Computed values

Formula  Symmetry  Functional  Volume [Å³ per atom]  lab value
Ca2LaMoO5N  P2_1  r2SCAN  13.5  -
Ti4V20W11Ag5  P4/mmm  PBEsol  14.4  -
CsNi32Al22Te2  P4/mmm  r2SCAN  12.8  -
Sr5Cr2N6  C2/c  r2SCAN  17.0  -
VMnSi4  P6_422  r2SCAN  11.8  -
SbP8  P-1  r2SCAN+rVV10  21.6  -
Ba16CuAl6TaSb8S40  Cm  HSEsol  26.3  -
PbCdTeO6  P312  r2SCAN  13.5  -
Cs4Fe5Ge4Si3O24  P-1  r2SCAN+U  17.4  -
Ta2WSi2N6  Cmcm  r2SCAN  9.7  -
B2AsP  P-4m2  r2SCAN  12.7  -
Cr2Ti2O7  Pc  r2SCAN+U  10.2  -
Li3Sc5Co4  P4/mmm  r2SCAN  17.8  -
Zn2NiWRe2O14  P-31c  r2SCAN+rVV10  12.5  -
MnHfO3  R3c  r2SCANh  11.9  -
Ni3ZnGa2  P-3m1  r2SCAN  11.8  -
BaZn2Si2  I4/mmm  r2SCAN  20.4  -
CuP15  P21/c  r2SCAN  21.9  -
InAlO3  Pnma  r2SCAN  9.8  -
Cs2ZnTe2  Ibam  r2SCAN  43.4  -
SmThGe2  Cmcm  r2SCAN  26.4  -
ZrCoSn  P-62m  r2SCAN  17.6  volume = 17.48 Å³/atom (diffraction)
Li2H4SeO6  C2/m  r2SCAN+D4  7.7  -
Ba3Pb2O3  I4/mmm  r2SCAN+rVV10  23.8  -